Rb2LiCrI6 [P-3m1], under biaxial strain of -2.25% in the (0001) plane
functional: M06-2X
calculated E_gap: 3.73 eV

Ba2BiNbO6 [I4/m], at the lattice parameters of Ba2TlNbO6
functional: r²SCAN
calculated E_gap: 2.35 eV
lab value: Ba2BiNbO6 (double perovskite, R-3): band gap 2.8 eV (film, 300 K, UV-vis-NIR absorption)

LiBGeS4 [I-4]
functional: HSE
calculated E_gap: 3.76 eV

Cs3RbNa2BiAs [P3m1]
functional: HSE12s
calculated E_gap: 0.53 eV

Ca2LaInS4 [P2/m], under biaxial strain of -2.4% in the (001) plane
functional: SCAN+rVV10
calculated E_gap: 0.00 eV

Sr3Sc2O7 [I4/mmm]
functional: LAK
calculated E_gap: 0.00 eV

cubic indium(III) nitride, under 5 GPa
functional: r²SCAN
calculated E_gap: 0.00 eV
lab value: InN (zincblende, F-43m) at ambient pressure: band gap 0.61 eV (direct)

Ta2V2CrRh [P-1]
functional: HSE
calculated E_gap: 0.00 eV

PbZnSSe [P63mc]
functional: GGA-PBEsol
calculated E_gap: 1.08 eV

In8N4P2SbAs [Cm]
functional: HSE
calculated E_gap: 0.00 eV

NiAgIr6 [P4/mmm]
functional: r²SCAN
calculated E_gap: 0.00 eV

berndtite (tin(IV) sulfide) [P-3m1]
functional: HSE06+D3
calculated E_gap: 2.48 eV
lab value: band gap 2.1 eV (n-type)

NiTa2Se6 [C2/m], under 1 GPa
functional: HSE
calculated E_gap: 0.00 eV

In2Ga3As5 [Cm]
functional: vdW-DF2
calculated E_gap: 0.00 eV
lab value: Ga0.6In0.4As (alloy, F-43m): band gap 0.9 eV (polycrystal, direct, n-type, extrapolated to 0 K, optical absorption)

Hf4ZrS9Te [P3m1], -1% biaxial strain in the (0001) plane
functional: HSE06+D3(BJ)
calculated E_gap: 0.00 eV

Sc2Ni2Ge3 [Cmcm], under biaxial strain of -1.5% in the (001) plane
functional: HSE
calculated E_gap: 0.00 eV

carbon disulphide [P4_2/mnm], under 2 GPa
functional: HSE06+D3
calculated E_gap: 3.36 eV

CaMgGe2P4 [I-4], on the lattice of CaMgSi2P4
functional: HSE
calculated E_gap: 1.53 eV

Zr2CrAu [P4/mmm]
functional: HSE
calculated E_gap: 0.00 eV

HfFeIr2 [P4/mmm]
functional: GGA-PBEsol
calculated E_gap: 0.00 eV

C16H24Cl2N2O4 [P-1], under biaxial strain of +1% in the (001) plane
functional: vdW-DF2
calculated E_gap: 1.61 eV

Mn13Sn3 [Pm-3m]
functional: r²SCAN
remark: doubtful: the cell isn't fully relaxed
calculated E_gap: 0.00 eV

IrRh6In [P4/mmm], ε_[001] = -1.5%, uniaxial
functional: GGA-PBEsol
calculated E_gap: 0.00 eV

ordered In0.8Al0.2P0.8As0.2 [I-4m2]
functional: HSE
calculated E_gap: 1.53 eV

HgMnBr6 [C2/m]
functional: B3PW91
calculated E_gap: 1.03 eV

K5PdAgO2 [P4/mmm], ε_[001] = +2%, uniaxial
functional: HSE
calculated E_gap: 0.98 eV

scandium aluminate [P2_1/m]
functional: RS-DDH
calculated E_gap: 8.01 eV

C6H8N2O2 [P2_1/c], under biaxial strain of -1.2% in the (001) plane
functional: HSE06+D3(BJ)
calculated E_gap: 3.23 eV

GaAl5P5As [P3m1], under biaxial strain of -3.6% in the (0001) plane
functional: LDA
calculated E_gap: 0.65 eV

AgZnCdTlS4 [Ama2]
functional: CAM-B3LYP
calculated E_gap: 3.97 eV

Mg3Y4Ga [P4/mmm]
functional: AM05
calculated E_gap: 0.00 eV

BaAl2O4 [P6322], +1.2% biaxial strain in the (0001) plane
functional: optPBE-vdW
calculated E_gap: 3.80 eV
lab value: unstrained BaAl2O4 (P63): band gap 5.8 eV (approximate)